Simulation summary

We ran r2SCAN0 on tetragonal FeTe [P4/nmm, No. 129] and found that its spin moment per Fe atom is 3.54 μ_B. In the lab, it shows an ordered moment of 2 μB (for Fe, approximate, slightly off-stoichiometric). When Tl2CeP2S7 [P21/c] is calculated with r2SCANh, the spin moment per Ce atom is 0.99 μ_B. We ran G0W0 from r2SCAN, plus r2SCAN's shift by spin-orbit coupling on m-GaTe (geometry optimized at the r²SCAN+rVV10 level) and found that its computed smallest direct band-gap energy E_g,dir is 1.90 eV. In the lab, it shows a band gap of 1.66 eV (monoclinic layered, photoluminescence). When Zn2PN3 [Cmc2_1, No. 36] is calculated with r2SCANh, the volume per atom is 10 Å³ per atom. We ran revPBE on hexagonal ReB2 and found that its elastic stiffness c33 is 999 GPa, its elastic stiffness c44 is 257 GPa and its elastic stiffness c66 is 236 GPa. In the lab, it shows a C33 of 1023 GPa (hexagonal ReB2 type, 295 K, resonant ultrasound spectroscopy), a C44 of 269 GPa (hexagonal ReB2 type, 295 K, resonant ultrasound spectroscopy) and a C66 of 241 GPa (hexagonal ReB2 type, 295 K, resonant ultrasound spectroscopy). We ran r2SCAN0 on zinc-blende ZnSe [F-43m] and found that its volume per atom is 23 Å³ per atom. Experiment gives ZnSe (F-43m) a volume of 22.55 Å³/atom (diffraction). When rock-salt EuTe [Fm-3m, No. 225] is calculated with HSEsol, the highest phonon frequency as q → 0 including the nonanalytic term is 143 cm⁻¹ and the longitudinal optical phonon frequency at the Γ point is 143 cm⁻¹. Experiment gives EuTe (phase not stated) a zone-centre LO phonon of 145 cm⁻¹ (1.8 K, resonant Raman scattering). We ran QSGW on chalcopyrite ZnGeP2 (with r2SCAN cell and atomic positions) and found that its computed smallest direct band-gap energy E_g,dir is 2.33 eV. Experimentally, ZnGeP2 (I-42d) has a smallest direct gap of 2.34 eV (300 K, reflectance spectra). We ran MS2 on wurtzite InN [P63mc] and found that its lattice parameter a is 3.546 Å and its unit-cell parameter c is 5.723 Å. Experiment gives it a = 3.53 Å (300 K). We ran vdW-DF-cx on zinc-blende BeSe [F-43m, No. 216] and found that its lattice parameter a is 5.165 Å. As measured, BeSe (F-43m) has a = 5.139 Å (sphalerite, 298 K). We ran vdW-DF-cx on CaB6 [Pm-3m] and found that its bulk modulus B is 150 GPa. Experiment gives CaB6 (Pm-3m) a bulk modulus of 170 GPa (powder, synchrotron XRD in a diamond anvil cell at room temperature). When Cs2HgCl4 [Pnma, No. 62] is calculated with optB86b-vdW, the elastic stiffness c33 is 15.7 GPa, the elastic stiffness c44 is 1.3 GPa and the elastic stiffness c66 is 2.1 GPa. We ran BLYP on Sc3CrO6 [R-3, No. 148] (remark: in its own antiferromagnetic order) and found that its net magnetic moment μ is 0.0 μB/atom. When α-NbO2 [I41/a] is calculated with HSEsol, the volume per atom is 11 Å³ per atom. Experimentally, it has a volume of 11.59 Å³/atom (diffraction). When K2Ca(CO3)2 [R-3m] is calculated with PBE, Reuss's bound, as under hydrostatic pressure, the bulk modulus B is 36 GPa. Experiment gives K2Ca(CO3)2 (R-3m) a bulk modulus of 46.9 GPa (single crystal, 295 K, single-crystal and powder synchrotron XRD in a diamond anvil cell). When In6S7 [P2_1/m, No. 11] is calculated with PBE0, the enthalpy of formation is -0.6 eV per atom.